First-principles data

[PBE+D3(BJ)] Sn3S2Se4 (space group Cm), nanosheet, 1 layer: enthalpy of formation = -0.3 eV atom⁻¹
[DFT (PBE)] SnPtSSe3 (space group C2/m), sheet, 1 layer (remark: doubtful: it includes the strain energy of another functional's geometry): enthalpy of formation = -0.4 eV atom⁻¹
[r2SCAN meta-GGA] Ga3Te4 (space group Fd-3m): enthalpy of formation = -0.2 eV atom⁻¹
[MACE-MPA-0 (machine-learned potential)] TaNb2Al9 (space group Immm): enthalpy of formation = -0.4 eV atom⁻¹
[optB88-vdW] HfZrPt2Se8 (space group C2/m): enthalpy of formation = -0.8 eV atom⁻¹
[rVV10] SnGeS2 (space group Pmc21), nanosheet, 1 layer: enthalpy of formation = -0.4 eV atom⁻¹
[DFT-LDA] TiMoN2 (space group P-3m1): enthalpy of formation = -1.4 eV atom⁻¹
[DFT (PBEsol)] NbTa3Se8 (space group C2/m): enthalpy of formation = -0.6 eV atom⁻¹
[PET-OMAD-S (machine-learned potential)] Si5CGe4 (space group R3m): enthalpy of formation = 0.2 eV atom⁻¹
[r2SCAN meta-GGA] Ba3SrAl2Nb2O12 (space group I4mm): enthalpy of formation = -3.2 eV atom⁻¹
[r2SCAN meta-GGA] CaP3 (space group C2/m): enthalpy of formation = -0.7 eV atom⁻¹
[DFT-LDA] ScCu2InO4 (space group P-3m1): enthalpy of formation = -2.0 eV atom⁻¹
[DFT (PBEsol)] HfGeSi2O8 (space group P21): enthalpy of formation = -2.6 eV atom⁻¹
[DFT (PBEsol)] Sr4AlGa3Si4H4 (space group P3m1): enthalpy of formation = -0.5 eV atom⁻¹
[r2SCAN meta-GGA] defect chalcopyrite CdAl2Se4 (space group I-4): enthalpy of formation = -1.0 eV atom⁻¹
[revPBE] CsRbBrI (space group I4/mmm): enthalpy of formation = -1.6 eV atom⁻¹
[DFT (PBE)] CuInSSe (space group R3m): enthalpy of formation = -0.4 eV atom⁻¹
[SevenNet-l3i5 (machine-learned potential)] Ga2ScAlO6 (space group Cm): enthalpy of formation = -2.5 eV atom⁻¹
[r²SCAN+D3(BJ)] TiSn3S7Se (space group Cm): enthalpy of formation = -0.8 eV atom⁻¹
[DFT (PBEsol)] MgGeN2 (space group P3m1) (remark: doubtful): enthalpy of formation = -0.5 eV atom⁻¹
[DFT (PBEsol)] SrGeTeS6 (space group P312) (remark: doubtful: it includes the strain energy of another functional's geometry): enthalpy of formation = -0.4 eV atom⁻¹
[DFT (PBE)] LaTaO4 (space group P2/c): enthalpy of formation = -3.3 eV atom⁻¹
[MACE-MPA-0 (machine-learned potential)] TiSnS4 (space group Imma): enthalpy of formation = -0.8 eV atom⁻¹
[DFT (PBEsol)] Fe2P-type Pt2Ge (space group P-62m) (remark: doubtful: it includes the strain energy of another functional's geometry): enthalpy of formation = -0.4 eV atom⁻¹
[PET-MAD-S 1.6+D3(BJ) (machine-learned potential)] Ga3Te2Se (space group C2/m): enthalpy of formation = -0.5 eV atom⁻¹
[DFT-LDA] rock-salt YAs (space group Fm-3m): enthalpy of formation = -1.6 eV atom⁻¹ [expt.: formation enthalpy = -324 kJ/mol (298 K, thermochemical tables)]
[DFT (PBE)] TiSi (space group Cmmm) (remark: doubtful: it includes the strain energy of another functional's geometry): enthalpy of formation = -0.5 eV atom⁻¹ [expt.: TiSi (Pnma): formation enthalpy = -159 kJ/mol]
[DFT (PBEsol)] Ga2Al3Sb5 (space group C2): enthalpy of formation = -0.1 eV atom⁻¹
[DFT-LDA] CoCuAl (space group F-43m) (remark: doubtful: it includes the strain energy of another functional's geometry): enthalpy of formation = 0.2 eV atom⁻¹
[BLYP] CuNiSeTe (space group R3m) (remark: doubtful: it includes the strain energy of another functional's geometry): enthalpy of formation = 0.2 eV atom⁻¹
[DFT-LDA] CuGaI4 (space group C2/m), nanosheet, 1 layer: enthalpy of formation = -0.6 eV atom⁻¹
[DFT-LDA] VCoAg (space group Imm2) (remark: doubtful: it includes the strain energy of another functional's geometry): enthalpy of formation = 0.2 eV atom⁻¹